{"compound": "AgCuZnSiTe4", "space_group": "I-4", "system": "Ga substituting for Si, 1 in 4", "method": "DFT-r2SCAN", "substitution energy [eV]": -0.9}
{"compound": "Au2 Cu4 Pt3", "space_group": "#12", "method": "r²SCAN+SOC", "density of states within about 0.4 eV of the Fermi level [states/eV per atom]": 0.457}
{"compound": "O8 Pt3 Zn2", "space_group": "#12", "method": "MACE-MPA-0 (machine-learned potential)", "shear modulus (Hill average) [GPa]": 26.10, "Young's modulus (Hill average) [GPa]": 73.32, "highest zone-centre vibration of the computed cell [cm⁻¹]": 613.4, "Poisson's ratio (Hill average)": 0.405, "longitudinal speed of sound in a polycrystal [km/s]": 4.254, "transverse speed of sound in a polycrystal [km/s]": 1.703}
{"compound": "Sc2FeAg", "space_group": "P4/mmm", "method": "OFR2", "density of states within about 0.4 eV of the Fermi level [states/eV per atom]": 0.541}
{"compound": "Hf6 Ir5 Rh1", "space_group": "#2", "system": "point defect V_{Ir}^{0} (next to 8 Hf, 4 Ir and 2 Rh), relative to the pure elements, supercell of 24 atoms", "method": "r²SCAN+SOC", "remark": "doubtful: it includes the strain energy of another functional's geometry", "formation energy [eV]": 2.5}
{"compound": "Be1 Cd3 Te4", "space_group": "#215", "system": "point defect Se_{Te}, site fraction 1/16", "method": "DFT-HSE06", "lattice constant a [Å]": 6.297, "mean distance from the doped site to its nearest neighbour [Å]": 2.276, "change in volume per atom [%]": -1.295}
{"compound": "CsMo3Te3", "system": "(10-10) film, about 9 Å thick, with Na for the outermost Cs", "method": "DFT-PBEsol", "mean distance to the nearest neighbour [Å]": 2.782, "height between the outermost atoms [Å]": 6.271, "distance from a replaced site to the nearest atom of the rest of the film [Å]": 3.196}
{"compound": "O1 Sc3 Sn1(100) surface", "space_group": "#127", "system": "t_film = 9.2 Å", "method": "DFT-HSE06", "work function [eV]": 2.6}
{"compound": "Co1 Fe6(101) surface", "space_group": "#139", "system": "t_film = 8.3 Å", "method": "BEEF-vdW", "magnetic moment [μB/atom]": 2.5}
{"compound": "CaLaRh4In2", "space_group": "P-6m2", "system": "(11-20) surface, 4.5 Å film", "method": "DFT-HSE06", "calculated band gap [eV]": 0.0}
{"compound": "Nb1 Se4 Te4 W3", "space_group": "#6", "system": "point defect Nb_{Te}^{0} (site 2 of 4), supercell of 24 atoms", "method": "DFT-r2SCAN", "density of states within about 0.4 eV of the Fermi level [states/eV per atom]": 0.380}
{"compound": "Cr1 Rh2 Se4", "space_group": "#2", "system": "point defect Ir_{Rh}, site fraction 1/8", "method": "DFT-PBEsol", "density of states within about 0.4 eV of the Fermi level [states/eV per atom]": 0.552, "net spin moment of the cell [μB]": 0.004, "largest spin moment on one atom [μB]": 2.556}
{"compound": "C1 N1 Nb1 Ta1", "space_group": "#156", "system": "point defect V_{Nb}^{0} (site 3 of 3), supercell of 48 atoms", "method": "DFT-HSE06", "density of states within about 0.4 eV of the Fermi level [states/eV per atom]": 0.283}
{"compound": "Hf3ZrTi4Pd4", "space_group": "I4mm", "method": "PET-OMat-S (machine-learned potential)", "volume [Å³/atom]": 18}
{"compound": "HfTa5W6", "space_group": "Immm", "system": "(001) surface, 6.8 Å film", "method": "DFT (LDA)", "remark": "doubtful: it includes the strain energy of another functional's geometry", "surface energy [J/m2]": 3.5}
{"compound": "S6 Se2 Sn3 V1", "space_group": "#10", "system": "point defect Pb_{Sn} (site 2 of 3), site fraction 1/6", "method": "DFT (LDA)", "remark": "doubtful: it includes the strain energy of another functional's geometry", "substitution energy [eV]": 0.7}
{"compound": "VRh", "space_group": "P4/mmm", "system": "In substituting for Rh, 1 in 16", "method": "PET-OMat-S (machine-learned potential)", "substitution energy [eV]": 1.0}
{"compound": "Si4 Ti2 V3(100) surface", "space_group": "#14", "system": "t_film = 12.1 Å", "method": "HISS", "work function [eV]": 4.9}
{"compound": "In1 Sn1", "space_group": "#59", "system": "point defect Zn_{In}, Zn doping level: 25%", "method": "WC", "density of states within about 0.4 eV of the Fermi level [states/eV per atom]": 0.474}
{"compound": "C1 Ga1 Ti3", "space_group": "#166", "system": "point defect Al_{Ga}, site fraction 1/7", "method": "r²SCAN+SOC", "density of states within about 0.4 eV of the Fermi level [states/eV per atom]": 0.637}
{"compound": "Mn4 Ta1 Ti1", "space_group": "#216", "system": "point defect Mg_{Mn}, site fraction 1/16", "method": "DFT-PBEsol", "density of states within about 0.4 eV of the Fermi level [states/eV per atom]": 1.277, "spin polarisation near the Fermi level [%]": 8.93, "net spin moment of the cell [μB]": 5.078, "largest spin moment on one atom [μB]": 0.485}
{"compound": "Ca2 Li4 Mg1 N6 Si2", "space_group": "#12", "method": "GW (G₀W₀@HSE06)", "calculated widest gap near the Fermi level [eV]": 5.156, "calculated gap between filled and empty levels [eV]": 5.156}
{"compound": "Al1 Co2 Si2", "space_group": "#164", "system": "point defect Na_{Si}, Na doping level: 8.33%", "method": "DFT-HSE06", "density of states within about 0.4 eV of the Fermi level [states/eV per atom]": 0.300}
{"compound": "F3 O1 V1", "space_group": "#36", "system": "two-dimensional structure, 1-layer slab", "method": "PET-OMAD-S+D3(BJ) (machine-learned potential)", "cleavage energy [J/m2]": 0.2}
{"compound": "Sc₂Rh₅ZnB₂", "space_group": "P4/mbm", "system": "neutral B-on-Zn antisite, 40-atom supercell", "method": "DFT-PBEsol", "density of states within about 0.4 eV of the Fermi level [states/eV per atom]": 0.351}
{"compound": "S4 Sn1 Ti1(110) surface", "space_group": "#74", "system": "t_film = 10.0 Å", "method": "DFT (LDA)", "calculated band gap [eV]": 0.8}
{"compound": "Ge2 Sc1", "space_group": "#11", "method": "DFT-PBEsol", "lattice constant a [Å]": 3.847, "lattice constant b [Å]": 3.771, "lattice constant c [Å]": 7.602, "density [g/cm³]": 5.920, "mean distance to the nearest neighbour [Å]": 2.672, "mean distance from Ge to its 8 nearest neighbours [Å]": 2.791}
{"compound": "MoAl12", "space_group": "Im-3", "method": "MS2", "density of states within about 0.4 eV of the Fermi level [states/eV per atom]": 0.323}
{"compound": "Ag1 Al2 Au1 O4", "space_group": "#12", "method": "revTPSS", "remark": "doubtful: it includes the strain energy of another functional's geometry", "formation energy [eV/atom]": -2.0}
{"compound": "Co5 Fe1 Pd1(11-20) surface", "space_group": "#160", "system": "t_film = 6.3 Å", "method": "DFT-r2SCAN", "density of states within about 0.2 eV of the Fermi level [states/eV per atom]": 0.820, "spin polarisation near the Fermi level [%]": -67.47, "largest spin moment on one atom [μB]": 3.129}
{"compound": "Sr2BiF2", "space_group": "I4/mmm", "system": "neutral Bi interstitial, 25-atom cell, from the pure elements", "method": "AM05", "remark": "doubtful: it includes the strain energy of another functional's geometry", "formation energy [eV]": 2.1}
{"compound": "wolframite-type MgMoO4", "space_group": "P2/c", "system": "Ga substituting for Mg, 1 in 4", "method": "N12-SX", "calculated widest gap near the Fermi level [eV]": 2.935, "calculated gap between filled and empty levels [eV]": 0.708, "net spin moment of the cell [μB]": 0.996, "largest spin moment on one atom [μB]": 0.692, "lab value": "MgMoO4 (C2/m): optical gap = 4.97 eV (the energy at which the edge's Urbach tails converge, from 100 to 500 K, by optical absorption, on a single crystal)"}